BiScO3 (R3c), -1% biaxial strain in the (0001) plane | HSE06 hybrid DFT | theoretical smallest direct gap 4.330 eV
HfO₈Sn₃ (Pmm2), using the HfZr₃O₈ cell parameters | vdW-DF-cx | theoretical smallest direct gap 1.508 eV
Cu2InAlO4 (P2/m) | GW (G0W0@PBE) | theoretical smallest direct gap 2.194 eV
PbCl2-type ytterbium dihydride, -1% uniaxial strain parallel to [100] | HSE06 hybrid DFT (remark: 4f levels left out) | theoretical smallest direct gap 4.998 eV
CdO₂Zn (P3m1) | B3LYP+D4 | theoretical smallest direct gap 1.847 eV
LaLuAl2O6 (I-42m), -1% uniaxial strain along [110] | r2SCAN+rVV10 | theoretical smallest direct gap 4.291 eV
In3GaTe2S2 (P3m1) | PBE0@PBE | theoretical smallest direct gap 1.679 eV
Mg₆S₄SeTe (P3), -1.2% equibiaxial strain in (0001) | mBJ | theoretical smallest direct gap 4.036 eV
SSbScTe₂, 2D sheet | HSEsol | theoretical smallest direct gap 1.567 eV
TiO2 (P3221) | WC | theoretical smallest direct gap 3.508 eV; vs expt.: TiO2 (anatase, I41/amd): smallest direct gap 3.5 eV
Cd3HgS4 (P3m1), +2% uniaxial strain along [11-20] | TPSS | theoretical smallest direct gap 0.667 eV
AlGa₅N₆ (P3m1) | DFT (PBEsol) | theoretical smallest direct gap 2.139 eV
GeSb₂SeTe₃ (R3m), -1% equibiaxial strain in (0001) | optB88-vdW | theoretical smallest direct gap 0.191 eV
N₄PbSi₂ (Cc), using the GeSi₂N₄ cell parameters | DFT (PBE) | theoretical smallest direct gap 1.820 eV
wurtzite GaN (P63mc), on the lattice of AlN | GW (G0W0@LDA) | theoretical smallest direct gap 3.928 eV; vs expt.: unstrained GaN (2H, P63mc): band gap 3.44 eV (direct)
SiO₂ (silica) (Imma), +0.8% equibiaxial strain in (100) | HSE06@PBE | theoretical smallest direct gap 7.125 eV; vs expt.: unstrained SiO2 (P42/mnm): optical gap 8.75 eV (single crystal, 290 K, optical absorption threshold)